cubic NbIn3 (space group Fm-3m, #225) by PBEsol => density 8.378 g/cm³, mean distance to the nearest neighbour 3.042 Å, lattice constant a 7.025 Å, mean distance from Nb to its 8 nearest neighbours 3.042 Å, mean distance from In to its 8 nearest neighbours 3.042 Å
tetragonal Rb2HgO2 (space group I4/mmm, #139) by PBEsol => density 5.564 g/cm³, mean distance to the nearest neighbour 2.287 Å, lattice constant a 4.118 Å, lattice constant c 14.20 Å, mean distance from the Rb site to its 5 nearest neighbours 2.900 Å; vs lab value: a = 4.139, c = 14.239 Å (diffraction)
tetragonal Cd2ZnSeTe2 (space group I-4m2, #119) by PBEsol => density 5.742 g/cm³, mean distance to the nearest neighbour 2.647 Å, lattice constant a 4.393 Å, lattice constant c 18.71 Å, mean distance from the Zn site to its 4 nearest neighbours 2.641 Å
tetragonal RuIrCuAg (space group P4mm, #99) by PBEsol => density 13.87 g/cm³, mean distance to the nearest neighbour 2.621 Å, lattice constant a 2.725 Å, lattice constant c 7.491 Å, mean distance from the Ag site to its 8 nearest neighbours 2.703 Å